Computed values

1. CdZnSe2 [P-4m2]: Stillinger-Weber (force field) V/N 25.1 Å3/atom
2. AgCu₂Ga [P4/mmm], (001) biaxial strain, ε = +1%: MACE-MPA-0 (machine-learned potential) (remark: doubtful: it relaxed to a cell whose proportions differ from the given one's by over 8%) V/N 14.4 Å3/atom
3. La₂WO₆ [I-42m]: PBE V/N 16.9 Å3/atom [experimental value: La2WO6 (Pmn21): volume = 15.04 Å³/atom (298 K, diffraction)]
4. ScCu2GaO4 [P-3m1]: PBE V/N 12.3 Å3/atom
5. In₅Al₃N₈ [C2/m]: PBEsol V/N 11.0 Å3/atom
6. WReSeTe₃ [Pm]: PBE+D3(BJ) V/N 23.4 Å3/atom
7. LiHAs₂O₆ [R32]: PBE+D3 V/N 8.4 Å3/atom
8. La₂Co₂AlB₂ [C2/c]: PBE V/N 16.2 Å3/atom
9. Li₆SiWS₈ [P-42m]: PBE V/N 27.3 Å3/atom
10. villiaumite (sodium fluoride), at 3 GPa: r2SCAN V/N 11.4 Å3/atom [experimental value: NaF (Fm-3m) at ambient pressure: volume = 12.49 Å³/atom (341 K, diffraction)]
11. VCoSi [Pnma], -0.5% biaxial strain in the (001) plane: PET-OMAD-S (machine-learned potential) V/N 11.6 Å3/atom [experimental value: unstrained VCoSi (Pnma): volume = 12.23 Å³/atom (293 K, diffraction)]
12. Cs₃ZnCl₅ [I4/mcm]: PBEsol V/N 33.2 Å3/atom [experimental value: volume = 34.39 Å³/atom (292 K, diffraction)]
13. rock-salt aluminium nitride: PBE V/N 8.4 Å3/atom [experimental value: AlN (P63mc): volume = 10.43 Å³/atom (diffraction)]
14. PbCd₂S₃ [Cc], uniaxial strain ε = -1.2% along [010]: SevenNet-l3i5 (machine-learned potential) V/N 29.0 Å3/atom
15. SnGe [Cm]: PET-OMat-S (machine-learned potential) V/N 24.0 Å3/atom
16. MgCdZnO3 [P3m1], +4.5% uniaxial strain along [0001]: PBE V/N 14.0 Å3/atom